DFT results

Pb₇SnTe₈ (space group Fm3̄m) | DFT-LDA | volume 31.9 Å³ per atom
SrCa₂Zn (space group P4mm) | r2SCAN meta-GGA (remark: doubtful) | resistivity from phonons at 300 K (in the basal plane) 26.27 μΩ cm | electron-phonon coupling constant λ 0.287
AgCu₂SbTe₄ (space group I4̄2m), +1.5% (110) biaxial strain, out-of-plane dimension fixed | r2SCAN meta-GGA | mean distance to the nearest neighbour 2.649 Å | shortest distance from Te to its first shell of neighbours 2.588 Å | longest distance from Te to its first shell of neighbours 2.847 Å
ZrAuIn (space group F4̄3m), same cell size and shape as TiAuIn | HSE06 hybrid DFT | calculated band gap 0.76 eV
KNaTiF₆ (space group P312) | HSE06 hybrid DFT | formation energy -3.39 eV per atom
Ge₅Si₂C (space group P3m1), +1.5% [112̄0] uniaxial strain, lateral dimensions fixed | DFT (PBEsol) (remark: without LO-TO splitting) | highest zone-center phonon frequency 726 cm⁻¹
Bi2STeCl2 (space group P3m1), +1% uniaxial strain along [0001] | MGGAC | calculated band gap 1.61 eV
AgGaSSe (space group I2₁2₁2₁) | CAM-B3LYP | calculated smallest direct gap 4.429 eV [expt.: AgGaSSe (alloy, I-42d): band gap = 2.33 eV (nanostructure, UV-vis absorption edge extrapolation)]
KGaSi (space group P-6m2) | PET-MAD-S 1.6 (machine-learned potential) | bulk modulus 36 GPa
MgCdTe₂ (space group P4̄m2), -1.5% equibiaxial strain in (001) | DFT (PBEsol) | energy relative to the unstrained cell 1.908 meV/atom | mean in-plane stress, positive in tension -0.585 GPa
HfCo3 (space group Pm-3m) | HSE06 hybrid DFT | calculated band gap 0.00 eV
KRbAl₂Te₄ (space group P2/m) | PET-OMAD-S (machine-learned potential) | volume 35.6 Å³ per atom